DFT results

ordered Ge0.375Si0.625 [Amm2], +1% equibiaxial strain in (100)
functional: DFT-PBE
remark: doubtful: the result may have an error that comes from the set-up or the analysis
electron effective mass: 0.17 m_e

VTaPtS6, freestanding sheet
functional: DFT (LDA)
work function: 5.41 eV

InNbO4 [Cmmm], +2% biaxial strain in the (001) plane, other dimensions held
functional: HSE06@PBE
calculated smallest direct gap: 3.890 eV

ZnTe [P6_3mc], +1% equibiaxial strain in (0001)
functional: DFT (LDA)
calculated band gap: 1.02 eV
experiment: unstrained ZnTe (cubic, F-43m): band gap = 2.25 eV (300 K)

AuInSb2 [R3m]
functional: PET-OMat-S (machine-learned potential)
lowest optical phonon at the zone centre (negative if imaginary): 26.16 cm⁻¹

ordered GeS0.5Te0.5 [Cm], -2.25% (100) biaxial strain, out-of-plane dimension fixed
functional: GW (G0W0 from PBE)
remark: doubtful: the step to a band edge, which was taken from another method's bands, may not hold here
calculated band gap: 0.21 eV

TaMoTe4 [P-6m2], +1% equibiaxial strain in (0001)
functional: rev-vdW-DF2
lattice constant a: 3.642 Å
lattice constant c: 13.79 Å
density: 8.252 g/cm³
mean distance to the nearest neighbour: 2.774 Å
shortest distance from Te to its first shell of neighbours: 2.751 Å
longest distance from Te to its first shell of neighbours: 2.797 Å

ZrTiO4 [I-4m2]
functional: DFT-PBE
remark: without LO-TO splitting
highest zone-center phonon: 644 cm-1
experiment: ZrTiO4 (alloy, Pbcn): highest zone-centre phonon = 799 cm⁻¹ (Raman spectroscopy)